{"formula": "ZrSnF₆", "sg": "#148", "xc": "r2SCAN meta-GGA", "magnetic moment [μB/atom]": 0.00}
{"formula": "SrCa₇Zr₁₂O₃₂", "sg": "#8", "xc": "r2SCAN meta-GGA", "bulk modulus [GPa]": 121}
{"formula": "Sc₆Cu₂Al", "sg": "#71", "xc": "r2SCAN+rVV10", "shear modulus [GPa]": 36, "Young's modulus [GPa]": 94}
{"formula": "Ca₂Bi₂Se₅(0001) surface", "sg": "#164", "xc": "r2SCAN+rVV10", "surface energy [J/m2]": 0.14}
{"formula": "CdTe", "sg": "#180", "xc": "r2SCAN+rVV10", "formation energy [eV/atom]": -0.45, "expt.": "CdTe (F-43m): formation enthalpy = -92.5 kJ/mol (single crystal, 298 K)"}
{"formula": "Sc8Pd2Pt", "sg": "C2/m", "xc": "r2SCAN meta-GGA", "volume [Å³/atom]": 21.0}
{"formula": "AgCuSe₂", "sg": "#14", "xc": "r2SCANh", "volume [Å³/atom]": 20.4}
{"formula": "LaPtGe", "sg": "#109", "xc": "DFT (PBEsol)", "density [g/cm³]": 10.04, "energy above competing phases [meV/atom]": 17, "states at Fermi level [per eV per atom]": 0.61}
{"formula": "UPt₂Si", "sg": "#63", "xc": "r2SCAN meta-GGA", "bulk modulus [GPa]": 174}
{"formula": "BiInS₃", "sg": "#11", "xc": "r2SCAN+rVV10", "calculated band gap [eV]": 1.57, "expt.": "BiInS3 (Pnma): band gap = 1.3 eV (film, 500 nm, optical absorption)"}
{"formula": "CsBiF₆", "sg": "#148", "xc": "an optimally tuned hybrid (PBE-based)", "tuned share of exact exchange at short range [%]": 36.7, "spread of the Wannier function that it's tuned on [Å²]": 1.58}
{"formula": "CaGd₄O₇", "sg": "#2", "case": "carbon at an interstitial site (Cᵢ)", "xc": "r2SCAN meta-GGA", "change of the cell's net moment with one C atom added [μB]": 0.00}
{"formula": "LiBSe₂(102) surface", "sg": "#122", "xc": "r2SCAN meta-GGA", "surface energy [J/m2]": 0.38}
{"formula": "Ti(CO₃)₂", "sg": "#14", "xc": "a learned potential, harmonic, on a structure that the potential relaxed and DFT didn't", "lowest optical phonon at Γ (negative if imaginary) by a learned potential [cm⁻¹]": 17, "highest phonon at Γ without the LO shift by a learned potential [cm⁻¹]": 1635, "lowest phonon among the waves that double the cell (negative if imaginary) by a learned potential [cm⁻¹]": 48, "most imaginary phonon (negative, or 0 if there is none) by a learned potential [cm⁻¹]": 0, "top of the phonon spectrum by a learned potential [cm⁻¹]": 1722, "mean phonon frequency by a learned potential [cm⁻¹]": 609}
{"formula": "Zr₅Sn₃O", "sg": "#193", "xc": "r2SCAN+rVV10", "magnetic moment [μB/atom]": 0.00}
{"formula": "Be₂SeS", "sg": "#115", "xc": "r2SCAN+rVV10", "bulk modulus [GPa]": 90}
{"formula": "SbPO₄", "sg": "#11", "xc": "HSE06 hybrid DFT", "calculated least direct gap [eV]": 5.64}
{"formula": "Ta3AlC", "sg": "Cmcm", "xc": "r2SCAN meta-GGA", "magnetic moment [μB/atom]": 0.00}
{"formula": "Cs2Mg2Te3", "sg": "C2/m", "xc": "HSE06 hybrid DFT", "calculated least direct gap [eV]": 2.59}
{"formula": "Cd₁₂Zn₄TeSe₁₅", "sg": "#160", "xc": "HSE06 hybrid DFT", "calculated band gap [eV]": 1.65}
{"formula": "La₅Pb₂As", "sg": "#55", "case": "treated as non-magnetic", "xc": "r2SCAN+rVV10", "formation energy [eV/atom]": -0.94}
{"formula": "ErCu₃Ni₄O₁₂", "sg": "#204", "xc": "r2SCAN meta-GGA", "remark": "4f moments left out", "magnetic moment [μB/atom]": 0.20}
{"formula": "Ti₂Zn₂Al", "sg": "#83", "xc": "r2SCAN meta-GGA", "formation energy [eV/atom]": -0.29}
{"formula": "HoNiAl₄(010) surface", "sg": "#63", "xc": "r2SCAN meta-GGA", "remark": "on (010), with the saddle 0.60 eV below the gas", "barrier to splitting gaseous H2S in r2SCAN [eV]": 0.00}